Task: estimate the r2SCAN+rVV10 result for TiCo2In (Fm-3m) (remark: doubtful).
Answer: net magnetic moment μ 0.3 Bohr magnetons per atom

Q: What does rev-vdW-DF2 give for FeCo2Rh (I-4m2) (at 4 GPa)?
A: The net magnetic moment μ is 1.4 Bohr magnetons per atom.

Q: What does HSE12s give for Nb2W3Co4 (P-3m1)?
A: The net magnetic moment μ is 0.9 Bohr magnetons per atom.

Q: What does LDA (VWN) give for HfCo2Ga (Fm-3m)?
A: The net magnetic moment μ is 0.2 Bohr magnetons per atom.
When HfCo2Ga (Fm-3m) is measured, the saturation moment per atom is 0.135 μB (L2_1).

Q: What does rVV10 give for chromium silicon telluride (R-3) (uniaxial [1-100] strain of +2.4%, laterally clamped)?
A: The net magnetic moment μ is 0.6 Bohr magnetons per atom.
In experiments on unstrained CrSiTe3 (R-3), the saturation moment per atom is 0.572 μB (single crystal, 2 K, SQUID magnetometry).

Task: estimate the HSE06 result for CoPdNi4 (P3m1).
Answer: net magnetic moment μ 1.0 Bohr magnetons per atom

Q: What does r2SCAN+rVV10 give for MgV2Rh3 (P4/mmm) (at the lattice parameters of MgTi2Rh3)?
A: The net magnetic moment μ is 0.5 Bohr magnetons per atom.

Task: estimate the revTPSS result for CoAgInSe3 (Cm) (remark: not the ground state).
Answer: net magnetic moment μ 0.5 Bohr magnetons per atom

Q: What does LDA give for Mg3Mn3Se4Te2 (P3m1) ((0001) biaxial strain, ε∥ = +3%, ε⊥ = 0) (remark: not the ground state)?
A: The net magnetic moment μ is 1.2 Bohr magnetons per atom.

Q: What does PBEsol+SOC give for CoBi2O6 (P-31m) (uniaxial strain ε = +1.6% along [0001])?
A: The net magnetic moment μ is 0.3 Bohr magnetons per atom.

Q: What does r2SCAN+rVV10 give for La2Fe2O3S2 (I4/mmm)?
A: The net magnetic moment μ is 0.9 Bohr magnetons per atom.

Task: estimate the HSE06 result for Co5Ge (P2/m).
Answer: net magnetic moment μ 1.5 Bohr magnetons per atom

Q: What does r2SCAN give for CrNi5 (F-43m) (remark: not the ground state)?
A: The net magnetic moment μ is 1.2 Bohr magnetons per atom.

Q: What does r2SCAN give for MgMnPt2 (Pmmm) (4.5 GPa)?
A: The net magnetic moment μ is 0.0 Bohr magnetons per atom.

Task: estimate the TASK result for BaNiZnF6 (P312).
Answer: net magnetic moment μ 0.2 Bohr magnetons per atom

Task: estimate the AM05 result for Nb3CrC4 (Pm-3m) ((001) in-plane biaxial strain of +1%).
Answer: net magnetic moment μ 0.3 Bohr magnetons per atom

Q: What does r2SCAN give for Cu2SnSiO6 (Pmm2) (shear strain of +1.5% between the [100] and [010] directions) (remark: not the ground state; doubtful: it relaxed to a cell whose proportions differ from the given one's by over 8%)?
A: The net magnetic moment μ is 0.2 Bohr magnetons per atom.

Task: estimate the r2SCAN+rVV10 result for TiPt2Se4Te2 (P-3m1) (uniaxial strain ε = +1% along [11-20]).
Answer: net magnetic moment μ 0.0 Bohr magnetons per atom

Q: What does TPSS give for manganese aluminum (Pm-3m) ((111) in-plane biaxial strain of -1%)?
A: The net magnetic moment μ is 1.5 Bohr magnetons per atom.

Task: estimate the TPSSh result for GdAlTe2 (P1).
Answer: net magnetic moment μ 1.8 Bohr magnetons per atom

Q: What does r2SCAN+SOC give for Fe3Ge (Pm-3m)?
A: The net magnetic moment μ is 2.0 Bohr magnetons per atom.
When Fe3Ge (Pm-3m) is measured, the net moment is 1.65 μB/atom (by magnetisation measurements).

Q: What does HSE06 give for Fe2GaB2 (Cmmm)?
A: The net magnetic moment μ is 0.7 Bohr magnetons per atom.

Q: What does rVV10 give for HfV2S4Se2 (P-3m1) (at the lattice parameters of HfZr2S4Se2)?
A: The net magnetic moment μ is 0.2 Bohr magnetons per atom.

Q: What does HSE06 give for LaMnFePb2 (I-4m2) (remark: not the ground state)?
A: The net magnetic moment μ is 1.5 Bohr magnetons per atom.

Q: What does rMS-RPBEl give for Cu2SiO4 (I-42d)?
A: The net magnetic moment μ is 0.3 Bohr magnetons per atom.

Q: What does PBEsol+SOC give for Heusler FeCo2In (Fm-3m)?
A: The net magnetic moment μ is 1.3 Bohr magnetons per atom.

Q: What does PBEsol give for VMoF6 (R-3) (uniaxial strain ε = +2.25% along [11-20])?
A: The net magnetic moment μ is 0.6 Bohr magnetons per atom.

Task: estimate the PBEsol result for HfCo2In (Fm-3m).
Answer: net magnetic moment μ 0.3 Bohr magnetons per atom

Q: What does r2SCAN give for LaCo2SiAs (I4mm)?
A: The net magnetic moment μ is 0.3 Bohr magnetons per atom.

Task: estimate the LDA result for ReFe2In (Fm-3m).
Answer: net magnetic moment μ 0.5 Bohr magnetons per atom

Q: What does PBEsol give for L12 Ni3Fe (Pm-3m) (-2% uniaxial strain along [110])?
A: The net magnetic moment μ is 1.2 Bohr magnetons per atom.
In the lab, unstrained Ni3Fe (Cu3Au type, Pm-3m) shows a saturation moment per atom of 1.2 μB (ordered, approximate).

Task: estimate the r2SCAN result for rhombohedral LaFeO3 (R-3c) (-3% uniaxial strain along [0001]).
Answer: net magnetic moment μ 1.0 Bohr magnetons per atom
When unstrained LaFeO3 (orthorhombic perovskite, Pnma) is measured, the saturation moment per atom is 0.0088 μB (single crystal, in a saturating field, weak ferromagnetic moment of canted antiferromagnet, bulk).